compound & space group & system & method & remark & result & experimental value \\
\hline
ScHfCo4 & F-43m & - & PBEsol & without LO-TO splitting & ω$_{max}$(Γ) 332 cm-1 & - \\
LuTaO4 & Cmcm & on the lattice of LuVO4 & r²SCAN & - & average nearest-neighbor distance ⟨d$_{NN}$⟩ 1.888 angstrom; mean Ta-site bond distance (CN = 4) 1.840 angstrom & - \\
SrMgIn4Pd2 & Immm & - & r²SCAN & - & softest optical mode frequency at q = 0 (negative if unstable) 65.04 cm-1 & - \\
rhombohedral WTe$_{3}$Se$_{8}$ & No. 166 & pressure: 4 GPa & r2SCAN+rVV10 & - & volume change -9.324 % & - \\
monoclinic Al$_{5}$N$_{2}$PAs$_{2}$ & No. 8 & - & HISS+SOC & - & calculated direct band gap 1.732 eV; hole effective mass m$_{h}$* harmonically averaged over directions 0.431 m_0 & - \\
tetragonal In$_{3}$Ga$_{2}$AlP$_{6}$ & No. 115 & - & PET-OMat-S (machine-learned potential) & - & E$_{form}$ -0.3 eV per atom & - \\
tetragonal BaPdN & No. 131 & - & r²SCAN & - & electronic DOS in a window of about ±0.2 eV centered on the Fermi energy 0.420 states/eV per atom & - \\
cubic Ti$_{3}$InN & No. 221 & biaxial ε$_{∥}$ = -2%, (001) plane & PET-OMat-S (machine-learned potential) & - & mean atomic volume 15 Å³/atom & - \\
tetragonal CaFeO$_{4}$ & No. 88 & - & r²SCAN & - & CBM effective mass 2.58 m_0 & - \\
tetragonal BaMg$_{2}$Cu$_{2}$ & No. 139 & +1.5% uniaxial deformation along [001], cell otherwise fixed & SG4 & - & softest optical mode frequency at q = 0 (negative if unstable) 96.20 cm-1 & - \\
rhombohedral Ba$_{2}$Mg$_{3}$Al & No. 166 & - & PBEsol & - & E$_{form}$ -0.1 eV per atom & - \\
triclinic SrLaZnNbO$_{6}$ & No. 1 & - & LDA & doubtful & hole effective mass m$_{h}$* harmonically averaged over directions 0.728 m_0 & - \\
triclinic Rb$_{2}$As$_{2}$Cl$_{3}$F$_{5}$ & No. 1 & - & r²SCAN & - & arithmetic mean of the Voigt and Reuss shear moduli 2.24 GPa; Hill Young's modulus E$_{H}$ 6.26 GPa; maximum phonon frequency at Γ (simulation cell) 661.8 cm-1; VRH Poisson's ratio 0.401; longitudinal sound speed in the polycrystalline material 2.186 km/s; S-wave velocity of the polycrystalline material 0.889 km/s & - \\
rhombohedral GeC & No. 160 & - & GFN1-xTB (tight binding) & - & mean atomic volume 12 Å³/atom & - \\
Si7C & P-4m2 & +1% biaxial strain in the (001) plane & SCAN & doubtful: the average over energy may be far from the value at the Fermi level itself, and can even change the other way & electronic DOS in a window of about ±0.2 eV centered on the Fermi energy 0.024 states/eV per atom & - \\
Ba2SrPbTe4 & P2/m & - & r²SCAN & - & calculated band gap 2.3 eV & - \\
MgHfIrIn & F-43m & - & LDA & - & softest optical mode frequency at q = 0 (negative if unstable) 130.9 cm-1 & - \\
monoclinic Ca$_{2}$HfNbN$_{4}$ & No. 10 & - & BEEF-vdW & - & E$_{form}$ -1.4 eV per atom & - \\
tetragonal MgAg$_{2}$TiSe$_{4}$ & No. 82 & sheared by +2.25% between the [110] and [001] axes & r²SCAN & without LO-TO splitting & ω$_{max}$(Γ) 322 cm-1 & - \\
tetragonal MnPdNi$_{2}$ & No. 123 & - & HISS & - & compression modulus 112 GPa & - \\
tetragonal OsGaAl & No. 107 & - & r2SCAN+rVV10 & - & mean atomic volume 14 Å³/atom & - \\
rhombohedral ZnO & No. 160 & - & r2SCANh & - & mean atomic volume 12 Å³/atom & ZnO (P63mc): volume = 11.90 Å³/atom (293 K, diffraction) \\
cubic BaSrGa & No. 216 & - & PBEsol & - & electronic DOS in a window of about ±0.2 eV centered on the Fermi energy 1.132 states/eV per atom; average band velocity magnitude at E$_{F}$ 2.784 10⁵ m/s; arithmetic mean of the Voigt and Reuss shear moduli 11.14 GPa; Hill Young's modulus E$_{H}$ 28.35 GPa; c$_{11}$ 45.03 GPa; c$_{12}$ 8.59 GPa & - \\
orthorhombic V$_{4}$Mo$_{3}$W & No. 69 & - & HSE06 & - & mean atomic volume 14 Å³/atom & - \\